- (110)-oriented intermetallic VMnFeCo surface (F$\bar{4}$3m), slab thickness = 8.0 Å: r2SCAN (remark: doubtful) total magnetic moment per atom 1.29 μB per atom
- intermetallic Sr$_6$Zn$_5$Al (Cmmm), point defect $\mathrm{Ba_{Sr}}$ (8-fold site), Ba doping level: 16.7%: PBEsol electronic density of states near the Fermi level (within about 0.4 eV) 0.686 states/eV per atom
- intermetallic MnAu$_5$Zn$_2$ (Pbam), point defect $\mathrm{Va_{Au}}^{0}$ (site 1 of 3), 32-atom host supercell: r2SCAN average outward relaxation of the first-neighbor shell around the defect -0.069 angstrom, maximum displacement of a host atom from its unrelaxed position 0.180 angstrom
- InGa2AlP4 (P3m1): r2SCAN mean atomic volume 21.6 A^3/atom
- CuCd2InSe4 (Cm), (010) surface, 8.4 Å film: HISS computed energy gap 2.08 eV; vs experiment: bulk CuCd2InSe4 (alloy, F-43m): band gap = 1.05 eV
- silver germanide Ag$_8$Ge (I4/mmm), (100) facet, slab thickness = 17.2 Å: LDA electronic density of states near the Fermi level (within about 0.2 eV) 0.300 states/eV per atom
- (100)-oriented intermetallic Zr$_6$PdIn surface (I4/mmm), slab thickness = 11.0 Å: HSE06 electronic density of states near the Fermi level (within about 0.2 eV) 0.925 states/eV per atom
- barium strontium scandium oxide BaSr$_2$Sc$_2$O$_6$ (I4/mmm), (101) facet, slab thickness = 8.0 Å: HSE06 computed energy gap 4.06 eV
- zinc manganese telluride ZnMn$_2$Te$_4$ (I4$_1$/amd), point defect $\mathrm{Cd_{Zn}}$, 1 out of 4: r2SCAN electronic density of states near the Fermi level (within about 0.4 eV) 0.364 states/eV per atom, DOS spin polarization near E$_F$ 90.60 %, net spin magnetization integrated over the cell 32 Bohr magnetons, largest on-site spin moment 4.221 Bohr magnetons
- Sr2InReO6 (P21/c): HSE06 total magnetic moment per atom 0.20 μB per atom
- ruthenium bismuth arsenide RuBiAs (P2$_1$/c), (010) facet, slab thickness = 9.7 Å: LDA (remark: doubtful: it includes the strain energy of another functional's geometry) surface formation energy 1.11 J m⁻²
- intermetallic Au$_3$Cu$_2$ (Fmmm): LDA computed energy gap 0.00 eV
- Sr2PbO4-type Cd$_2$SnO$_4$, point defect $\mathrm{P_{O}}$ (5-fold site), 1 out of 16: r2SCAN energy of substitution 5.17 eV
- sodium iron bromide Na$_2$FeBr$_4$ (Cmmm), point defect $\mathrm{Cl_{Br}}$ (4-fold site), 1 out of 16: r2SCAN+rVV10 computed widest band gap in the vicinity of the Fermi level 1.151 eV, computed gap between the highest occupied and lowest unoccupied levels 1.151 eV
- (100)-oriented Mg$_2$Sn$_2$GeO$_8$ surface (C2/m), slab thickness = 5.0 Å: r2SCAN+rVV10 computed minimum vertical band gap 3.623 eV
- silver copper tin telluride Ag$_2$CuSnTe$_4$ (I$\bar{4}$2m), (100) facet, slab thickness = 9.2 Å: HISS vacuum work function 5.34 eV